Simulation summary

When W5Ta [C2/m] is calculated with PET-OMAD-S (machine-learned potential), the volume is 16.0 Å³ per atom.
We ran SevenNet-0 (machine-learned potential) on Al5N3As2 [C2] and found that its volume is 14.5 Å³ per atom.
When RhIn2 [I4/mcm] is calculated with GGA-PBEsol, the volume is 19.5 Å³ per atom.
When Sr2FeWO6 [Fm-3m] is calculated with r²SCAN, the volume is 12.5 Å³ per atom. In the lab, Sr2FeWO6 (P21/c) shows a volume of 12.57 Å³/atom (diffraction).